First-principles data

| Compound | Symmetry | Theory | Result | observed |
|---|---|---|---|---|
| LaC | C2/m | DFT (r2SCAN) | unscreened Drude plasma energy 2.74 eV; smallest principal Drude plasma energy ħω_p 2.45 eV; energy of the lowest plasmon mode 12.90 eV; localized surface plasmon resonance quality factor −ε_1/ε_2 at 633 nm 0.05; opaque-surface solar absorptance α_sol 49 %; visible light transmittance of a 10 nm film 39 % | - |
| hexagonal Rb3K3Te4S2 | P-62m | r²SCAN+rVV10 | mean Bader atomic volume of rubidium 30.0 Å³; mean Bader atomic volume of potassium 24.8 Å³; mean Bader atomic volume of tellurium 54.9 Å³; mean Bader atomic volume of sulfur 39.7 Å³ | - |
| monoclinic Mn2SiF8 | C2/m | r²SCAN+U | magnetic moment per atom 0.00 μB per atom | - |
| cubic V6IrSb | Pm-3 | DFT (r2SCAN) | elastic constant C11 381 GPa; elastic constant C12 129 GPa; elastic constant C44 79.8 GPa | - |
| hexagonal LaNiPdAl | P6_3mc | DFT (r2SCAN) | number of 4d electrons per palladium atom in filled states 9.3; palladium 4d band centre (filled states only, Fermi level at zero) -3.73 eV; number of 3p electrons per aluminum atom in filled states 2.2; aluminum 3p band centre (filled states only, Fermi level at zero) -2.76 eV | - |
| rhombohedral Sr2AuAl | R3m | r²SCAN+rVV10 | compression modulus 24 GPa | - |
| Sc2Ni2Sn | Cmmm | DFT (r2SCAN) | cell volume per atom 17.3 Å^3/atom | Sc2Ni2Sn (P4/mbm): volume = 17.00 Å³/atom (diffraction) |
| tetragonal Y2CrAuC | P4/mmm | DFT (r2SCAN) | G 63.9 GPa; E 159 GPa; Poisson ratio 0.25; calculated density 7.55 g/cm^3; B 104 GPa; universal elastic anisotropy (A_U) 0.58 | - |
| orthorhombic BaMnS3 | Pnma | DFT (r2SCAN) | effective mass of electrons along the crystallographic a axis 0.92 m_0; b-axis electron effective mass 2.1 m_0; electron effective mass along c 10 m_0 | - |
| monoclinic LaTiSi2O7 | C2 | r²SCAN+U | mean Bader atomic volume of lanthanum 18.3 Å³; mean Bader atomic volume of titanium 8.7 Å³; mean Bader atomic volume of silicon 2.8 Å³; mean Bader atomic volume of oxygen 14.9 Å³ | - |
| monoclinic C8H11FN6O7 | Cc | r²SCAN+rVV10 | mean Bader atomic volume of carbon 6.7 Å³; mean Bader atomic volume of hydrogen 2.7 Å³; mean Bader atomic volume of oxygen 17.0 Å³; mean Bader atomic volume of nitrogen 12.6 Å³; mean Bader atomic volume of fluorine 14.2 Å³ | - |
| monoclinic CeAg2Sc2S6 | C2/m | r²SCAN with spin–orbit coupling | valence-band spin splitting Δ_v 0.00 meV; valence-band spin-splitting coefficient α 0.00 eV Å; spin splitting of the conduction band 0.00 meV; linear spin-splitting coefficient of the conduction band 0.00 eV Å | - |
| orthorhombic LaNiIn2 | Cmcm | DFT (r2SCAN) | σ_abs/V for a small spherical nanoparticle in water at λ = 400–700 nm 16 μm²/μm³; σ_abs/V for a small spherical nanoparticle in water at λ = 700–1350 nm 5.2 μm²/μm³ | - |
| hexagonal Nb4AlGeC2 | P-6m2 | DFT (r2SCAN) | shortest Nb–C bond length 2.19 angstrom; shortest Nb–Ge bond length 2.71 angstrom; shortest Nb–Al bond length 2.86 angstrom | - |
| monoclinic Au2HfBr6 | C2/c | r²SCAN+rVV10 | enthalpy of formation -0.88 eV per atom | - |
| tetragonal MnCoGa2 | P4/mmm | DFT (r2SCAN) | average interband dielectric loss factor ε″ over the 800–2500 nm band 29 | - |